Formula  Symmetry  Case  expt.  Theory  Magnetic moment [μB per atom]
MnBeSbCl  Cm  -  -  LDA  0.00
cobalt palladium lead germanide (Co₅Pd₃Pb₂Ge₂)  Pmm2  4.5 GPa  -  RPBE  0.22
Co-Au-Cu compound CoAu₂Cu  C2/m  -1% biaxial strain parallel to (100)  -  RPBE  0.46
LiNiP2O7  C2  +1.6% biaxial strain in the (100) plane  -  PBEsol  0.09
chromium telluride (Cr₂Te₃)  P-31c  -  net moment = 0.8 μB/atom (from magnetisation measurements)  PBEsol  1.21
Mn2Ir3Cu3  P-4m2  at 15 GPa  -  revPBE  0.79
Fe₈GdAsP₄  Pmmn  -  -  PBE+U  0.24
CdCl2-type NiCl₂  R-3m  -1% biaxial strain parallel to (0001)  -  vdW-DF-C09  0.67